formula; space group; case; experimental value; theory; remark; ρ(300 K) [micro-ohm cm]
YCuZn intermetallic; Cmcm, no. 63; -; -; r2SCAN meta-GGA; -; 24.4
VMo2AlC2; P63/mmc; on the lattice of TiMo2AlC2; -; r2SCAN meta-GGA; -; 36.1
CuSbTe; Pmn21, no. 31; -; -; r2SCAN meta-GGA; -; 32.9
TaAu; P4/mmm; -; -; r2SCAN meta-GGA; -; 12.4
PtRhCuAl3 intermetallic; Pmm2, no. 25; -; -; r2SCAN meta-GGA; -; 18.4
zirconium nickel phosphide ZrNiP; P-6m2, no. 187; -; -; DFT (PBEsol); -; 38.9
Ti2AlC MAX phase; P63/mmc, no. 194; -; resistivity = 36 μΩ cm (295 K); DFT (PBEsol); -; 11.2
Zr2InMg intermetallic; P4/mmm, no. 123; constrained to the Zr2InAl lattice; -; DFT (PBEsol); -; 29.5
scandium indium nitride Sc2InN; P63/mmc, no. 194; -; -; DFT (PBEsol); -; 18.1
In2NAs; P3m1; +1.5% biaxial strain in the (10-10) plane; -; DFT (PBEsol); -; 58.4
TiRhZn intermetallic; P-3m1, no. 164; -; -; DFT (PBEsol); -; 43.3
LaNiGa intermetallic; C2/m, no. 12; -; -; DFT (PBEsol); -; 38.1
lanthanum palladium phosphide LaPdP; P-6m2, no. 187; -; -; r2SCAN meta-GGA; doubtful; 73.3
SrCoGa intermetallic; P4/nmm, no. 129; -; -; DFT (PBEsol); doubtful; 39.3
CuPdIn intermetallic; C2/m, no. 12; constrained to the PtPdIn lattice; -; DFT (PBEsol); -; 11.6
Ir5Ru intermetallic; P4/mmm, no. 123; -; -; DFT (PBEsol); -; 5.8
ordered Hf0.5Ti0.5Al3; P-6m2, no. 187; -; -; DFT (PBEsol); -; 24.1
Zn2MgAl2 intermetallic; I4/mmm, no. 139; -; -; r2SCAN meta-GGA; -; 8.1
Ru2Pt; Immm; -; -; DFT (PBEsol); -; 9.1
ZrAgGa2 intermetallic; P4/mmm, no. 123; -; -; DFT (PBEsol); -; 15.7
WRu2Ir intermetallic; P4/mmm, no. 123; -; -; r2SCAN meta-GGA; -; 11.7
Nb2Ta2CN3; P3m1, no. 156; -; -; DFT (PBEsol); -; 60.6
lanthanum zinc arsenide LaZnAs; P3m1, no. 156; constrained to the LaAuAs lattice; -; DFT (PBEsol); doubtful; 109.6
titanium ruthenium aluminum carbide Ti4RuAlC2; P-6m2, no. 187; -; -; r2SCAN meta-GGA; doubtful; 66.3